{"formula": "RhIn4(001) surface", "sg": "P4/mmm, tetragonal", "case": "12.0 Å thick", "xc": "PBEsol+DMFT", "calculated bandgap energy [eV]": 0.00}
{"formula": "Sr3RuC4(010) surface", "sg": "C2/m, monoclinic", "case": "5.6 Å thick", "xc": "HSE06 hybrid DFT", "calculated bandgap energy [eV]": 0.00}
{"formula": "ZrNi2Si2(100) surface", "sg": "I4/mmm, tetragonal", "case": "5.6 Å thick", "xc": "HSE06 hybrid DFT", "calculated bandgap energy [eV]": 0.00}
{"formula": "CdSn2Se3", "sg": "I4/mmm", "xc": "TM", "calculated bandgap energy [eV]": 0.00}
{"formula": "In2S3", "sg": "Fddd", "case": "(010) surface, 5.4 Å film", "experimental value": "bulk In2S3 (I41/amd): band gap = 2.1 eV", "xc": "r2SCAN meta-GGA", "calculated bandgap energy [eV]": 2.61}
{"formula": "TaPd2", "sg": "I4/mmm, tetragonal", "xc": "HSEsol", "calculated bandgap energy [eV]": 0.00}
{"formula": "LiTaO3(010) surface", "sg": "Cmcm, orthorhombic", "case": "15.1 Å thick", "experimental value": "bulk LiTaO3 (R3c): band gap = 4.7 eV", "xc": "DFT (PBEsol)", "calculated bandgap energy [eV]": 0.00}
{"formula": "TiTa3Nb2Ge3", "sg": "R3, rhombohedral", "xc": "r2SCAN meta-GGA", "calculated bandgap energy [eV]": 0.00}
{"formula": "In5GaAs2Sb4", "sg": "C2", "case": "(100) surface, 6.7 Å film", "xc": "DFT-LDA", "calculated bandgap energy [eV]": 0.24}
{"formula": "Ga-III(100) surface", "sg": "I4/mmm, tetragonal", "case": "11.2 Å thick", "experimental value": "bulk Ga (Cmce): band gap = 0 eV (a metal, no gap)", "xc": "HSE06 hybrid DFT", "calculated bandgap energy [eV]": 0.00}
{"formula": "ZrW2CrMo2N6", "sg": "P312, trigonal", "xc": "HSE06 hybrid DFT", "calculated bandgap energy [eV]": 0.00}
{"formula": "Li2SrAsH", "sg": "Cmcm", "xc": "HSE06 hybrid DFT", "calculated bandgap energy [eV]": 1.87}
{"formula": "Hf2N", "sg": "Pnnm", "case": "(001) surface, 4.8 Å film", "xc": "HSE06 hybrid DFT", "calculated bandgap energy [eV]": 0.00}
{"formula": "Cd2HgSeTe2", "sg": "Cmc21, orthorhombic", "xc": "HSE12", "calculated bandgap energy [eV]": 1.25}
{"formula": "Zr2WVC4", "case": "film with its surfaces parallel to the (11-20) planes, around 8 angstroms thick, outermost zirconium swapped out for tantalum", "xc": "HSE06 hybrid DFT", "calculated bandgap energy [eV]": 0.00}
{"formula": "In3P2As(100) surface", "sg": "Pmn21, orthorhombic", "case": "10.5 Å thick", "xc": "HSE06 hybrid DFT", "calculated bandgap energy [eV]": 1.62}
{"formula": "AuGeTe4", "case": "(100) film, about 10 Å thick (on the ordered crystal's own axes)", "xc": "HSEsol+SOC", "calculated bandgap energy [eV]": 0.00}
{"formula": "TaAl6(001) surface", "sg": "I4/mmm, tetragonal", "case": "14.3 Å thick", "xc": "HSE06 hybrid DFT", "calculated bandgap energy [eV]": 0.00}
{"formula": "WPd4", "case": "film with its surfaces parallel to the (001) planes, around 8 angstroms thick, outermost palladium swapped out for silver", "xc": "HSE06 hybrid DFT", "calculated bandgap energy [eV]": 0.00}
{"formula": "Zn2PbTe4", "sg": "Fmm2, orthorhombic", "xc": "r2SCAN meta-GGA", "calculated bandgap energy [eV]": 0.00}
{"formula": "Sc2SbSe(100) surface", "sg": "Pnma, orthorhombic", "case": "16.9 Å thick", "xc": "r2SCAN meta-GGA", "calculated bandgap energy [eV]": 0.00}
{"formula": "Na2LiPSe4", "sg": "I-4, tetragonal", "xc": "r2SCAN+D3(BJ)", "calculated bandgap energy [eV]": 1.85}
{"formula": "CdSn7O8", "sg": "Pmm2", "xc": "rVV10", "calculated bandgap energy [eV]": 0.00}
{"formula": "Ta3In", "case": "film with its surfaces parallel to the (110) planes, around 7 angstroms thick, outermost indium swapped out for magnesium", "xc": "mBEEF", "calculated bandgap energy [eV]": 0.00}
{"formula": "NaLiZnTe2(11-20) surface", "sg": "P3m1, trigonal", "case": "6.6 Å thick", "xc": "MS-B86bl", "calculated bandgap energy [eV]": 2.22}
{"formula": "scheelite-type EuMoO4(001) surface", "case": "5.8 Å thick", "xc": "HSE06 hybrid DFT", "calculated bandgap energy [eV]": 1.27}
{"formula": "Al2SiSe(110) surface", "sg": "I-42d, tetragonal", "case": "6.0 Å thick", "xc": "DFT (PBEsol)", "calculated bandgap energy [eV]": 0.00}
{"formula": "Mg5Rh4Pt", "sg": "P4/mmm, tetragonal", "xc": "HSE06 hybrid DFT", "calculated bandgap energy [eV]": 0.00}
{"formula": "LaCrS3", "sg": "Pnma, orthorhombic", "xc": "HSEsol", "calculated bandgap energy [eV]": 0.62}
{"formula": "Ag4Zn5Al(110) surface", "sg": "P4/mmm, tetragonal", "case": "7.9 Å thick", "xc": "AM05", "calculated bandgap energy [eV]": 0.00}
{"formula": "ScCuSe2", "case": "film with its surfaces parallel to the (110) planes, thickness: approx. 11 Å, indexing: ordered cell", "xc": "DFT-LDA", "calculated bandgap energy [eV]": 0.86}
{"formula": "Ti4Rh2Pt2CuAg3Al4", "sg": "I-42m, tetragonal", "xc": "HISS+SOC", "calculated bandgap energy [eV]": 0.00}